crystal, space group, case, functional, remark, result, measured
PtSi4C4Sn, P3m1, -, r2SCAN, -, bulk modulus K 180 GPa, -
SrCaMgAsBi, Cmc21, -, LDA, -, E_f -0.99 eV/atom, -
Ag4Ti2S2Te3Se, P1, -, r2SCAN, -, E_f -0.57 eV/atom, -
Cu3UO4, I4/mmm, -, PBEsol, -, highest spin magnetic moment among all atomic sites 0.896 μ_B, -
lithium tetraiodogallate, I-4, -, r2SCAN, -, average volume per atom 41.2 Å³/atom, -
manganese hexafluorotitanate, Fm-3m, uniaxial strain ∥ [111]: +1%, MS-B86bl, -, highest spin magnetic moment among all atomic sites 4.627 μ_B; strain energy per atom 0.213 meV per atom; axial stress under uniaxial loading (tensile positive) 0.450 GPa, -
Sc4SnC2Se, P-6m2, -, PBEsol, -, average volume per atom 16.9 Å³/atom, -
BaMg2P2, P-3m1, -, DD-PBE0, -, theoretical direct band gap 2.424 eV, -
NaTaF6, Fm-3m, -, PBEsol+D3(BJ)-ATM, -, bulk modulus K 25 GPa, bulk modulus = 14.47 GPa (high-pressure powder diffraction)
SrSbNO2, Ima2, -, mBEEF, -, CBM effective mass 1.10 m_e, -
Pb5Ge4Si3, P3m1, in the unit cell of Sn5Ge4Si3, rev-vdW-DF2, -, electronic DOS in a window of about ±0.4 eV centered on the Fermi energy 0.270 states/eV per atom, -
cubic boron phosphide, -, ε_biax = -1% in the (110) plane, r2SCAN, -, mass density 3.035 g/cc; ⟨d_NN⟩ 1.946 Å; shortest P nearest-neighbour distance 1.946 Å; longest P bond length in the first coordination shell 1.956 Å; strain perpendicular to the (110) plane 0.237 %, unstrained BP (F-43m): density = 2.9 g/cm³
ZrSnPt3Se10, P3m1, -, r2SCAN+D3(BJ), -, electronic DOS in a window of about ±0.4 eV centered on the Fermi energy 0.135 states/eV per atom, -
CaPdAu4, F-43m, -, HSE06, -, E_f -0.44 eV/atom, -
InGa2BAs4, R3m, -, MACE-MPA-0 (machine-learned potential), -, minimum optical phonon frequency ω_min at the Γ point (imaginary modes negative) 37.72 cm-1, -
SrMgSi4, P6/mmm, -, PBEsol+D3, -, E_f -0.19 eV/atom, -
SnSO, P21212, in the unit cell of PbSO, rVV10, -, electronic DOS in a window of about ±0.4 eV centered on the Fermi energy 0.124 states/eV per atom, -
Sc4Pd4Ag3Au, Imm2, -, r2SCAN, -, theoretical energy band gap 0.00 eV, -
Nb3Mn, Cmmm, -, HSE06, -, minimum optical phonon frequency ω_min at the Γ point (imaginary modes negative) 111.7 cm-1, -
Ba2Cu3AgO4, C2/m, uniaxial strain ∥ [010]: +2%, r2SCAN+rVV10, -, strain energy per atom 1.707 meV per atom; axial stress under uniaxial loading (tensile positive) 1.621 GPa, -
SrZnPdGe2, I-4m2, on the lattice of SrMgPdGe2, r2SCAN, -, electron-phonon resistivity at 300 K 27.5 uOhm cm, -
SrNiRuGe2, I-4m2, -, MACE-MPA-0 (machine-learned potential), -, G_VRH 38.92 GPa; VRH-averaged elastic modulus E 97.97 GPa; elastic modulus C11 127.7 GPa; elastic modulus C12 31.98 GPa; elastic modulus C13 51.52 GPa; elastic modulus C33 86.96 GPa, -
B11 TiAu, P4/nmm, -, LDA, -, minimum optical phonon frequency ω_min at the Γ point (imaginary modes negative) 107.8 cm-1, -
ordered SrZn0.5Cd0.5OTe, Cm, -, HSE06, -, E_f -1.65 eV/atom, -
Zr3SSe5, P3m1, ε_biax = +1% in the (0001) plane, GFN1-xTB (tight binding), doubtful: it relaxed to a cell whose proportions differ from the given one's by over 8%; without LO-TO splitting, highest optical phonon frequency at Γ 246 cm-1, -
ordered YRuGe0.5Si0.5, P4mm, pressure: 4 GPa, PBEsol, -, average volume per atom 18.4 Å³/atom, -
Ca2RhLiN, P4/mmm, -, HSE06, -, electronic DOS in a window of about ±0.2 eV centered on the Fermi energy 0.390 states/eV per atom; G_VRH 38.73 GPa; VRH-averaged elastic modulus E 97.46 GPa; elastic modulus C11 109.9 GPa; elastic modulus C12 10.86 GPa; elastic modulus C13 41.41 GPa, -
Ta5NbN6, P-62m, -, r2SCAN, -, mass density 14.11 g/cc; ⟨d_NN⟩ 2.201 Å; unit-cell parameter a 5.113 Å; length of lattice vector c 5.621 Å; Nb–neighbour distance averaged over the 6 closest atoms 2.226 Å; Ta–neighbour distance averaged over the 6 closest atoms 2.206 Å, -
Pb2CaAsBr2Cl, P4/mmm, -, PBEsol, -, elastic modulus C33 89.76 GPa; elastic modulus C44 10.04 GPa; ν_H 0.316; aggregate compressional wave velocity V_P 3.286 km/s; transverse wave speed c_T in a polycrystalline solid 1.704 km/s; elastic-constant Debye temperature T_D 181.5 K, -
RbGaTe2, I4/mcm, -, rVV10, -, minimum optical phonon frequency ω_min at the Γ point (imaginary modes negative) 49.08 cm-1, -
V2Al, I4/mmm, -, OFR2, -, electronic DOS in a window of about ±0.2 eV centered on the Fermi energy 0.878 states/eV per atom; mean magnitude of the group velocity on the Fermi surface 2.848 10⁵ m/s, -
NaAgZnSiTe4, I-4, -, HSEsol, -, average volume per atom 30.5 Å³/atom, -